Within r2SCAN, In6P3AsSb2 [Pm] is found to have a lattice constant a of 7.545 Å, a lattice constant b of 4.353 Å and a lattice constant c of 10.66 Å.
Within r2SCAN, P substituting for N in Zr4AlN2 [Cmcm] (25% P) is found to have a lattice constant a of 3.426 Å, a lattice constant b of 11.40 Å, a lattice constant c of 12.14 Å, a mean distance from the doped site to its 6 nearest neighbours of 2.556 Å and a change in volume per atom of 6.768 %.
Cl at the S position (ClS) (site 1 of 7) in Nb₂Mo₂S₇Se [P3m1] (on 1 of 21 sublattice sites) was studied in r2SCAN+D3(BJ), where its lattice constant a equals 3.261 Å, its lattice constant c equals 24.67 Å, its mean distance from the doped site to its 3 nearest neighbours equals 2.530 Å and its change in volume per atom equals 0.051 %.
Within r2SCAN, Li at the Cu position (LiCu) (site 5 of 5) in AgCu₇ [P2/m] (on 1 of 28 sublattice sites) is found to have a lattice constant a of 4.476 Å, a lattice constant b of 2.608 Å, a lattice constant c of 8.549 Å, a mean distance from the doped site to its 12 nearest neighbours of 2.602 Å and a change in volume per atom of 0.196 %.
Within r2SCAN, Pb at the In position (PbIn) (next to 1 As and 3 Sb) in InAlAsSb [P3m1] (on 1 of 8 sublattice sites) is found to have a lattice constant a of 4.329 Å, a lattice constant c of 14.37 Å, a mean distance from the doped site to its 4 nearest neighbours of 2.864 Å and a change in volume per atom of 1.158 %.
La at the Sr position (LaSr) in SrHOI [C2/m] (on 1 of 8 sublattice sites) was studied in r2SCAN, where its lattice constant a equals 12.19 Å, its lattice constant b equals 4.422 Å, its lattice constant c equals 7.464 Å and its change in volume per atom equals -0.270 %.
Within r2SCAN, YFe₃Ni₂ [P6/mmm] is found to have a lattice constant a of 4.938 Å and a lattice constant c of 4.079 Å.
In experiments on Li2SnO3 (β, C2/c), the density is 4.98 g/cm³ (single crystal, X-ray density, X-ray diffraction). Li₂SnO₃ (lithium stannate) [Cmc2₁] was studied in PBEsol, where its lattice constant a equals 10.05 Å, its lattice constant b equals 5.601 Å, its lattice constant c equals 5.088 Å, its density equals 4.186 g/cm³, its mean distance to the nearest neighbour equals 1.943 Å and its mean distance from O to its 4 nearest neighbours equals 1.986 Å.
Gd substituting for La (18-fold site) in La2Cu9Mn3As7 [P-6] (1 in 4) was studied in PBEsol (remark: not the ground state), where its lattice constant a equals 9.700 Å, its lattice constant c equals 3.961 Å, its mean distance from the doped site to its 18 nearest neighbours equals 3.184 Å and its change in volume per atom equals -1.043 %.
When CaTiO3 (Pnma) is measured, a = 3.81 Å (perovskite, idealised cubic cell, true symmetry lower, on the paper's own axes). Within r2SCAN, orthorhombic CaTiO3 [Pnma] is found to have a lattice constant a of 5.451 Å, a lattice constant b of 7.624 Å and a lattice constant c of 5.362 Å.
Within r2SCAN, Co substituting for Cu in La3Cu [Pnma] (25% Co) is found to have a lattice constant a of 7.146 Å, a lattice constant b of 10.30 Å, a lattice constant c of 6.753 Å, a mean distance from the doped site to its 6 nearest neighbours of 2.837 Å and a change in volume per atom of -1.352 %.
Within r2SCAN, Mg₂La₂Sb₂O [I4/mmm] is found to have a lattice constant a of 4.500 Å, a lattice constant c of 16.23 Å, a density of 5.921 g/cm³, a mean distance to the nearest neighbour of 2.603 Å and a mean distance from Sb to its 9 nearest neighbours of 3.173 Å.
Al substituting for Ge in Na2Ga2GeSe6 [Fdd2] (1 in 4) was studied in r2SCAN, where its lattice constant a equals 13.17 Å, its lattice constant b equals 23.96 Å, its lattice constant c equals 7.613 Å, its mean distance from the doped site to its 4 nearest neighbours equals 2.384 Å and its change in volume per atom equals -0.377 %.
Within PBEsol, Ga at the Si position (GaSi) (site 2 of 2) in BaSi₂ (barium disilicide) [C2/m] (on 1 of 16 sublattice sites) is found to have a lattice constant a of 12.21 Å, a lattice constant b of 4.185 Å, a lattice constant c of 7.226 Å, a mean distance from the doped site to its 3 nearest neighbours of 2.509 Å and a change in volume per atom of 1.119 %.
Pb at the Au position (PbAu) (site 2 of 2) in Tl₂Au₄S₃ [Pmmn] (on 1 of 16 sublattice sites) was studied in r2SCAN, where its lattice constant a equals 7.586 Å, its lattice constant b equals 12.43 Å, its lattice constant c equals 4.767 Å, its mean distance from the doped site to its 2 nearest neighbours equals 2.847 Å and its change in volume per atom equals 1.358 %.
Within r2SCAN, Mo substituting for Sc in rock-salt ScN [Fm-3m] (1 in 16) is found to have a lattice constant a of 4.475 Å, a mean distance from the doped site to its 6 nearest neighbours of 2.180 Å and a change in volume per atom of -1.536 %.
Yb₃Pd₄ [R3̄] was studied in PBEsol, where its lattice constant a equals 12.89 Å and its lattice constant c equals 5.666 Å.
Mg₃ZnSe₃Te [Pmm2] was studied in HSE06, where its lattice constant a equals 4.233 Å, its lattice constant b equals 4.262 Å, its lattice constant c equals 11.99 Å, its density equals 3.858 g/cm³, its mean distance to the nearest neighbour equals 2.571 Å and its mean distance from Se to its 4 nearest neighbours equals 2.570 Å.
Within r2SCAN, O at the Cl position (OCl) in Rb₂LiLuCl₆ [Fm3̄m] (on 1 of 24 sublattice sites) is found to have a lattice constant a of 10.21 Å, a mean distance from the doped site to its 2 nearest neighbours of 2.067 Å and a change in volume per atom of -1.117 %.
Within HSE06, Li at the P position (LiP) (site 4 of 5) in BeP₂ (beryllium diphosphide) [C2/c] (on 1 of 32 sublattice sites) is found to have a lattice constant a of 10.03 Å, a lattice constant b of 10.04 Å, a lattice constant c of 7.924 Å, a mean distance from the doped site to its 4 nearest neighbours of 2.415 Å and a change in volume per atom of 0.662 %.
Within HSE06, S at the O position (SO) (next to 1 Bi and 2 Mg) in MgBi₂O₄ [C2/m] (on 1 of 16 sublattice sites) is found to have a lattice constant a of 10.77 Å, a lattice constant b of 3.463 Å, a lattice constant c of 6.725 Å, a mean distance from the doped site to its 3 nearest neighbours of 2.634 Å and a change in volume per atom of 4.185 %.
Au substituting for Mg in MgC2 [P42/mnm] (12.5% Au) was studied in r2SCAN, where its lattice constant a equals 3.927 Å, its lattice constant c equals 4.998 Å, its mean distance from the doped site to its 2 nearest neighbours equals 2.023 Å and its change in volume per atom equals 0.794 %.
As measured, ZnMoO4 (P2/c) has a = 4.698, b = 5.738, c = 4.896 Å (single crystal, 293 K, single-crystal X-ray diffraction, on the paper's own axes). ZnMoO4 [P2/c] was studied in r2SCAN, where its lattice constant a equals 4.677 Å, its lattice constant b equals 5.741 Å and its lattice constant c equals 4.870 Å.
Within r2SCAN+D3(BJ), Bi substituting for Hf in HfZrTiTe6 [P3m1] (1 in 4) is found to have a lattice constant a of 3.958 Å, a lattice constant c of 19.90 Å, a mean distance from the doped site to its 6 nearest neighbours of 3.021 Å and a change in volume per atom of 2.069 %.
Y at the Ba position (YBa) in LiBa₄Sb₃O₁₂ [Im3̄m] (on 1 of 8 sublattice sites) was studied in r2SCAN, where its lattice constant a equals 8.250 Å, its mean distance from the doped site to its 12 nearest neighbours equals 2.816 Å and its change in volume per atom equals 0.390 %.
Within r2SCAN, Pb at the Si position (PbSi) in monoclinic Pt₃Si (on 1 of 8 sublattice sites) is found to have a lattice constant a of 7.839 Å, a lattice constant b of 7.844 Å, a lattice constant c of 5.451 Å, a mean distance from the doped site to its 6 nearest neighbours of 2.691 Å and a change in volume per atom of 2.249 %.
PtNi₃O₆ [R3] was studied in r2SCAN, where its lattice constant a equals 4.991 Å and its lattice constant c equals 13.49 Å.
Experimentally, Sr2CoTeO6 (P21/c) has a = 5.644 Å (powder, 298 K, joint X-ray and neutron Rietveld refinement, on the paper's own axes). double perovskite Sr₂CoTeO₆ was studied in r2SCAN, where its lattice constant a equals 5.660 Å, its lattice constant b equals 5.622 Å and its lattice constant c equals 9.709 Å.
Within PBEsol, SrAuSbSe₃ [P2₁/m] is found to have a lattice constant a of 8.175 Å, a lattice constant b of 4.000 Å, a lattice constant c of 9.627 Å, a density of 7.187 g/cm³, a mean distance to the nearest neighbour of 2.720 Å and a β of the conventional cell of 109.2 °.
Within r2SCAN, BaAu₂In [R3̄m] is found to have a lattice constant a of 4.791 Å and a lattice constant c of 16.78 Å.
LaNi₂SbN [Cmcm] was studied in r2SCAN, where its lattice constant a equals 3.793 Å, its lattice constant b equals 12.15 Å, its lattice constant c equals 7.072 Å, its density equals 7.992 g/cm³, its mean distance to the nearest neighbour equals 2.168 Å and its mean distance from N to its 2 nearest neighbours equals 1.887 Å.
N at the S position (NS) (site 6 of 6) in TaSn₄S₆Se₄ [P3m1] (on 1 of 18 sublattice sites) was studied in r2SCAN+D3(BJ), where its lattice constant a equals 3.651 Å, its lattice constant c equals 29.95 Å, its mean distance from the doped site to its 3 nearest neighbours equals 2.134 Å and its change in volume per atom equals -1.934 %.